Calculations on KCuMnS2 (space group I-4m2) with PET-OMat-S (machine-learned potential) yield a cell volume per atom of 21 Å³ per atom.
Calculations on Ga3AlN2P2 (space group P3m1) with PBE yield a cell volume per atom of 16 Å³ per atom.
Calculations on GaBNP (space group P3m1, No. 156) (P = 2 GPa) with rev-vdW-DF2 yield a cell volume per atom of 13 Å³ per atom.
With r2SCAN, we obtain for Mo$_{3}$WN$_{4}$ (space group C2/m, No. 12) ((100) in-plane biaxial strain of +2.4%) a cell volume per atom of 10 Å³ per atom.
With PBE, we obtain for Ni$_{2}$PtFe$_{3}$ (space group C2/m, No. 12) a cell volume per atom of 12 Å³ per atom.
With r2SCAN, we obtain for orthorhombic tridymite (silicon(IV) oxide) (space group C222$_{1}$, No. 20) (under uniaxial strain of +1.5% in the [010] direction) a cell volume per atom of 15 Å³ per atom. In the lab, unstrained SiO2 (C2221) shows a volume of 15.08 Å³/atom (diffraction).
Calculations on PdPtSi (space group F$\bar{4}$3m, No. 216) with PBE yield a cell volume per atom of 16 Å³ per atom.
Calculations on PtCoFe (space group I4mm, No. 107) with PET-OMat-S (machine-learned potential) yield a cell volume per atom of 13 Å³ per atom.
With PBEsol, we obtain for TaHfO$_{4}$ (space group R$\bar{3}$m, No. 166) (under uniaxial strain of -1% in the [0001] direction) a cell volume per atom of 10 Å³ per atom.
With MACE-MPA-0 (machine-learned potential), we obtain for magnesium metaniobate (space group P4$_{2}$/mnm, No. 136) a cell volume per atom of 12 Å³ per atom. In the lab, MgNb2O6 (Pbcn) shows a volume of 11.31 Å³/atom (diffraction).
With PBEsol, we obtain for IrPt2NiSi4 (space group Pm) (-4.5% biaxial strain in the (001) plane) a cell volume per atom of 13 Å³ per atom.
With PET-MAD-S 1.6 (machine-learned potential), we obtain for CuOsYLu (space group F$\bar{4}$3m, No. 216) a cell volume per atom of 19 Å³ per atom.
With rigid-ion Morse (force field), we obtain for anatase titanium(IV) oxide a cell volume per atom of 11 Å³ per atom. Experimentally, TiO2 (I41/amd) has a volume of 11.35 Å³/atom (298 K, diffraction).
Calculations on ReInBa$_{2}$O$_{6}$ (space group Fm$\bar{3}$m, No. 225) with PBE yield a cell volume per atom of 14 Å³ per atom.
Calculations on Ga$_{2}$TeSe (space group P$\bar{6}$m2, No. 187) (P = 4 GPa) with PET-OMat-S+D3(BJ) (machine-learned potential) yield a cell volume per atom of 25 Å³ per atom.
Calculations on Ca$_{2}$SrF$_{6}$ (space group P$\bar{3}$m1, No. 164) ((0001) in-plane biaxial strain of -1.2%) with PET-MAD-S 1.6 (machine-learned potential) yield a cell volume per atom of 14 Å³ per atom.
Calculations on HfCoNiSi6 (space group P3m1) (at 2.5 GPa) with PET-OMat-S (machine-learned potential) yield a cell volume per atom of 14 Å³ per atom.
With AM05, we obtain for SnZn$_{3}$ (space group I4/mmm, No. 139) a cell volume per atom of 17 Å³ per atom.
With PBEsol, we obtain for platinous sulfide (space group P4$_{2}$/mmc, No. 131) a cell volume per atom of 18 Å³ per atom. In the lab, PtS (P42/mmc) shows a volume of 18.36 Å³/atom (diffraction).
With r2SCAN, we obtain for AlN (space group F-43m) (+1% biaxial strain in the (111) plane) a cell volume per atom of 11 Å³ per atom. In the lab, unstrained AlN (P63mc) shows a volume of 10.43 Å³/atom (diffraction).
With PET-OMAD-S (machine-learned potential), we obtain for tantalum monoarsenide (space group I4$_{1}$md, No. 109) a cell volume per atom of 17 Å³ per atom.
Calculations on barium sulphite (space group P2$_{1}$/m, No. 11) with SevenNet-0 (machine-learned potential) yield a cell volume per atom of 17 Å³ per atom.
With PET-OMat-S (machine-learned potential), we obtain for Mg$_{4}$SrBa (space group P6$_{3}$mc, No. 186) a cell volume per atom of 32 Å³ per atom.
With revPBE+D3(BJ), we obtain for beta′-AgZn (space group Pm-3m) a cell volume per atom of 15 Å³ per atom. Experimentally, it has a volume of 15.72 Å³/atom (diffraction).
Calculations on Ge$_{5}$Sn$_{3}$ (space group P3m1, No. 156) ((11$\bar{2}$0) in-plane biaxial strain of -3%) with GFN1-xTB (tight binding) yield a cell volume per atom of 27 Å³ per atom.
Calculations on AuRb$_{3}$O$_{2}$ (space group R$\bar{3}$c, No. 167) with MACE-MPA-0+D3(BJ) (machine-learned potential) yield a cell volume per atom of 25 Å³ per atom.
With PBE, we obtain for TiZrN2 (space group P4/mmm) a cell volume per atom of 11 Å³ per atom.
Calculations on ScCa$_{2}$SbO$_{6}$ (space group I4/m, No. 87) with CHGNet 0.3.0+D3(BJ) (machine-learned potential) yield a cell volume per atom of 12 Å³ per atom.
Calculations on TiHf$_{4}$CN$_{4}$ (space group R3m, No. 160) with SevenNet-l3i5 (machine-learned potential) yield a cell volume per atom of 11 Å³ per atom.
Calculations on Ni$_{7}$Co$_{2}$Mn$_{3}$ (space group P2/m, No. 10) ((001) in-plane biaxial strain of +0.8%) with MEAM (force field) yield a cell volume per atom of 11 Å³ per atom.
With SevenNet-l3i5 (machine-learned potential), we obtain for GeTiO4 (space group P312) (+1% biaxial strain in the (0001) plane) a cell volume per atom of 23 Å³ per atom.
Calculations on MgSnO2 (space group P21/m) (+0.5% uniaxial strain along [010]) with LAK yield a cell volume per atom of 17 Å³ per atom.